1. Ga3SSe2 (P3m1), -0.75% biaxial strain in the (0001) plane: DD-RSH-CAM calculated smallest direct gap 2.413 eV
2. Pb4Cd2TeSSe4 (C2): evGW@r2SCAN calculated smallest direct gap 1.041 eV
3. Cl2IKLi2 (I-42m): HSE06 calculated smallest direct gap 5.649 eV
4. CaPbP2O8 (C2/c), on the lattice of CaGeP2O8: HSE06 calculated smallest direct gap 4.067 eV, median optical transition energy 11.83 eV
5. B2GeHgO6 (R-3): HSE06 calculated smallest direct gap 4.099 eV
6. C10H6N2O4 (P-1), at 4.5 GPa: LDA (remark: doubtful: the cell isn't fully relaxed) calculated smallest direct gap 1.489 eV
7. ordered CsBa0.5Sr0.5TeF (P4mm): GW (G0W0@HSE06) calculated smallest direct gap 2.764 eV
8. MoO8WZr (Cm), -0.75% uniaxial strain along [010]: GW (G0W0@HSE06) calculated smallest direct gap 5.057 eV
9. Be2Zn2STe3 (Pmm2), at 2 GPa: TASK calculated smallest direct gap 2.689 eV
10. ordered TiI2.5Br0.5 (Amm2), +3% biaxial strain in the (001) plane: LDA calculated smallest direct gap 0.194 eV
11. Sr2UCdO6 (Fm-3m): r²SCAN calculated smallest direct gap 1.979 eV
12. INZr, ultrathin sheet, on the lattice of UNI: PBEsol calculated smallest direct gap 1.553 eV
13. SiBi4Te7 (P-3m1), +0.75% biaxial strain in the (0001) plane: HSE06 calculated smallest direct gap 0.868 eV
14. Cu3AsS4 (I-42m), +2.4% biaxial strain in the (100) plane: HSE06 (remark: doubtful) calculated smallest direct gap 0.761 eV; vs expt.: unstrained Cu3AsS4 (I-42m): band gap 1.2 eV
15. GaNOZn (Pca21): DSH calculated smallest direct gap 3.144 eV
16. BaLaZnNbO6 (P1): WC calculated smallest direct gap 3.292 eV
17. C6HI2N3O6 (C2): rMGGAC calculated smallest direct gap 2.485 eV
18. Au2SiSe3 (Cmc21): r²SCAN calculated smallest direct gap 1.814 eV
19. C8H6S2 (P21/c): HSE06+D3 calculated smallest direct gap 3.587 eV
20. ordered Mg0.25Cd0.75Se (R3m): HSE06 calculated smallest direct gap 1.849 eV
21. HfSn3S6Se2 (P3m1), +3% biaxial strain in the (10-10) plane: HSE03 calculated smallest direct gap 1.553 eV
22. ordered Cd0.5Zn0.5Te (P-4m2), +3% uniaxial strain along [110], other dimensions held: r²SCAN calculated smallest direct gap 1.191 eV
23. C3H5N9 (P-1), -1% biaxial strain in the (001) plane: HSE06+D3 calculated smallest direct gap 4.798 eV, total energy per atom referenced to zero strain 0.430 meV per atom, average in-plane stress (tensile positive) -0.413 GPa
24. Ge2InO7Sc (C2/m): HSE06 calculated smallest direct gap 4.782 eV, median optical transition energy 10.72 eV
25. Au2PbS4Si (I222): HSE06 calculated smallest direct gap 2.335 eV
26. MgPb3S4 (C2/m), -1% biaxial strain in the (001) plane: HSE06 calculated smallest direct gap 1.911 eV, harmonic average of the effective mass of holes over crystal directions 0.229 m_e, total energy per atom referenced to zero strain 1.706 meV per atom, average in-plane stress (tensile positive) -1.071 GPa
27. BaGe3O4 (P-62c), +0.8% biaxial strain in the (10-10) plane: GW (G0W0@HSE06) calculated smallest direct gap 3.749 eV
28. anticotunnite Li2O, +3% biaxial strain in the (100) plane: HSE06 calculated smallest direct gap 6.871 eV, harmonic average of the effective mass of holes over crystal directions 1.465 m_e, total energy per atom referenced to zero strain 5.684 meV per atom, average in-plane stress (tensile positive) 4.281 GPa
29. C4H10N2O4 (Pccn), +2% biaxial strain in the (010) plane: r2SCAN+D3(BJ)-ATM calculated smallest direct gap 5.660 eV
30. Ge3Sn2SeTe4 (Imm2), +1% biaxial strain in the (001) plane: HSE06 calculated smallest direct gap 0.316 eV, total energy per atom referenced to zero strain 1.711 meV per atom, average in-plane stress (tensile positive) 0.972 GPa
31. Cs3O4Tc (I-42m): mTASK calculated smallest direct gap 1.779 eV
32. AlO8ScTa2 (I-4): HSE06 calculated smallest direct gap 5.154 eV